Computed values

With PET-OMat-S (machine-learned potential), we obtain for TaNbAsN (Pc) a bulk elastic modulus of 130 GPa. Calculations on CuCoPtNi (Pmmm) with WC yield an electronic density of states near the Fermi level (within about 0.2 eV) of 1.342 states/eV per atom, a spin polarization near EF of -63.20 % and a largest local magnetic moment (spin contribution) of 1.796 μB. With PBE+D3, we obtain for Rb₂PbO₃ (Cmcm, orthorhombic) (+0.8% strain applied along the [100] axis) a V/N of 21 Å³/atom. In the lab, unstrained Rb2PbO3 (Cmc21) shows a volume of 20.34 Å³/atom (diffraction). With RPBE, we obtain for ordered ZnSe₀.₅Te₀.₅ (P3m1, trigonal) an average electron effective mass of 0.08 mₑ. Calculations on TiMoS₂Se₂ (P3m1, trigonal) with PBE+D3(BJ) yield a V/N of 19 Å³/atom. Calculations on WSSe (P3̄m1, trigonal) with MACE-MPA-0+D3(BJ) (machine-learned potential) yield a ΔHf of -0.8 eV atom⁻¹. With GGA-PBEsol, we obtain for Ti₃Co₂Al₂ (C2/m, monoclinic) (-0.75% (001) biaxial strain) a V/N of 14 Å³/atom. Calculations on ordered Cd₀.₅Zn₀.₅Se (P6₃mc, hexagonal) (+3% (0001) biaxial strain) with GGA-PBEsol yield a lowest zone-centre optic mode frequency (negative when imaginary) of 29.69 cm-1. Calculations on HfO2 (P42/nmc) with GGA-PBE yield a c33 of 265.2 GPa, a c44 of 2.16 GPa and a VRH Poisson's ratio of 0.394. In experiments on HfO2 (phase not stated), the Poisson's ratio is 0.2. Calculations on Ca₂Fe₆P₅ (I4/mmm, tetragonal) with GGA-PBE yield a unit-cell parameter a of 3.781 angstrom and a unit cell dimension c of 25.22 angstrom. Calculations on ordered AlP₀.₅As₀.₅ (P4̄m2, tetragonal) with GFN1-xTB (tight binding) yield a bulk elastic modulus of 69 GPa. Calculations on InGaSe2 (P63mc) with PET-OMAD-S+D3(BJ) (machine-learned potential) yield a V/N of 25 Å³/atom. With PET-OMat-S (machine-learned potential), we obtain for Ni4Cu3In7 (P3m1) a lowest zone-centre optic mode frequency (negative when imaginary) of 11.26 cm-1. Calculations on KLaTiO₄ (P4/nmm, tetragonal) with GGA-PBEsol yield a V/N of 14 Å³/atom. As measured, it has a volume of 14.20 Å³/atom (298 K, diffraction). Calculations on La₂VAlO₆ (P4/mmm, tetragonal) with GGA-PBE yield an electronic density of states near the Fermi level (within about 0.2 eV) of 0.229 states/eV per atom, a spin polarization near EF of 84.27 % and a largest local magnetic moment (spin contribution) of 1.630 μB. Calculations on CuO (P4/nmm) with r²SCAN+SOC yield an electronic density of states near the Fermi level (within about 0.4 eV) of 0.460 states/eV per atom.